Computed values

B27 TiSi / RPBE (remark: doubtful: it includes the strain energy of another functional's geometry) / ΔE_f: -0.7 eV per atom [experiment: formation enthalpy -39.2 kcal/mol (298 K)]
MnB2 (P6/mmm), O substituting for B, 1 in 16 / r2SCAN meta-GGA / mean density of states in a window of roughly ±0.4 eV centred on E_F: 0.209 states/eV per atom / spin polarization near E_F: 2.36 % / net spin magnetization integrated over the cell: 0.725 Bohr magnetons / maximum local spin moment: 3.348 Bohr magnetons
MnP (Pnma), (100) surface, 10.3 Å film / DFT-LDA / mean density of states in a window of roughly ±0.2 eV centred on E_F: 0.733 states/eV per atom / spin polarization near E_F: -12.80 % / maximum local spin moment: 2.497 Bohr magnetons
Ge5Si (#164), In_{Ge} (site 3 of 5), 3.33% In doping / r2SCAN meta-GGA / a: 3.971 angstrom / lattice constant c: 19.80 angstrom / mean distance between the dopant and its 4 nearest neighbours: 2.579 angstrom / relative variation of the volume per atom: 1.187 %
chalcopyrite ZnSiP2 (I-42d), (110) surface, 13.4 Å film / SevenNet-0 (machine-learned potential) / surface energy γ: 0.6 J m-2
ordered GaAs0.6Sb0.4 (#8) / GGA-PBE / crystallographic density D_x: 5.188 g/cm³ / average nearest-neighbor distance ⟨d_NN⟩: 2.530 angstrom / a: 13.90 angstrom / lattice constant b: 4.205 angstrom / lattice constant c: 10.29 angstrom / cell angle beta (conventional cell): 119.6 °
In2AsSb (P-4m2), neutral Sb vacancy, 32-atom cell, from the pure elements / GGA-PBEsol (remark: doubtful: it includes the strain energy of another functional's geometry) / defect formation energy: 2.4 eV
ordered Ba0.5Sr0.5Si2 (#10), Al_{Si} (site 1 of 2), 1 out of 16 / GGA-PBEsol / mean density of states in a window of roughly ±0.4 eV centred on E_F: 0.333 states/eV per atom
LaCuSb2(100) surface (#129), d_slab = 4.4 Å / GGA-PBE / surface energy γ: 0.7 J m-2
VPt2, (001) thin film, thickness: approx. 13 Å / GGA-PBE / a: 2.743 angstrom / lattice constant b: 3.819 angstrom / average nearest-neighbor distance ⟨d_NN⟩: 2.705 angstrom / thickness d from the bottommost to the topmost atom: 11.09 angstrom
KNa2AuO2 (#58), neutral V_{O}, 24-atom host supercell / HSE06@PBE / theoretical largest energy gap near the Fermi level: 2.322 eV / theoretical energy of the lowest unoccupied state relative to the highest occupied state: 2.322 eV
ordered Sn0.25Si0.75 (#63) / DFT-LDA / theoretical minimum direct band gap: 0.358 eV
SiSn (Ama2), (100) surface, 8.4 Å film, hydrogen-capped / GGA-PBEsol / conduction band minimum below the vacuum level: 3.6 eV
ordered Hf1.5Ti0.5N (#38) / GGA-PBEsol / a: 3.180 angstrom / lattice constant b: 7.514 angstrom / lattice constant c: 7.231 angstrom / crystallographic density D_x: 11.75 g/cm³ / average nearest-neighbor distance ⟨d_NN⟩: 2.152 angstrom / minimum distance between any two atoms: 2.094 angstrom
Cd5S3SeTe(11-20) surface (#160), d_slab = 6.4 Å / GGA-PBEsol / ionization energy: 5.6 eV
MgO, (10-10) thin film, thickness: approx. 14 Å / GGA-PBEsol / a: 3.301 angstrom / lattice constant b: 5.014 angstrom / average nearest-neighbor distance ⟨d_NN⟩: 1.942 angstrom / thickness d from the bottommost to the topmost atom: 12.26 angstrom
3R-MoS2 (R3m), sheet, 1 layer / r2SCAN+rVV10 / conduction band minimum below the vacuum level: 4.4 eV [experiment: MoS2 (P63/mmc): electron affinity 4 eV]
Cs4ZnHgCl8 (#6) / GGA-PBEsol / crystallographic density D_x: 3.780 g/cm³ / average nearest-neighbor distance ⟨d_NN⟩: 2.671 angstrom / a: 7.071 angstrom / lattice constant b: 7.298 angstrom / lattice constant c: 9.809 angstrom / cell angle beta (conventional cell): 110.2 °
HfMoCN (#156) / DFT-LDA / mean density of states in a window of roughly ±0.2 eV centred on E_F: 0.351 states/eV per atom / average Fermi velocity: 3.616 10⁵ m/s
W2MoGe6 (C222) / r2SCAN+D3(BJ)-ATM / ΔE_f: 0.1 eV per atom
Al2Ga4Se3S3, nanosheet / HSEsol (remark: doubtful) / ionization energy: 6.6 eV
BaMgGe (#129) / BLYP (remark: doubtful: it includes the strain energy of another functional's geometry) / ΔE_f: -0.5 eV per atom
2H-TaS2, nanosheet, 4-layer slab / PBE+D3(BJ) / WF: 5.9 eV [experiment: TaS2 (P63/mmc): work function 5.6 eV]
W2Mo2Te3Se5, nanosheet / PET-OMat-S (machine-learned potential) / mixing enthalpy ΔH_mix with respect to WMoTe4 and WMoSe4 in the same 2D structure: -28.93 meV per atom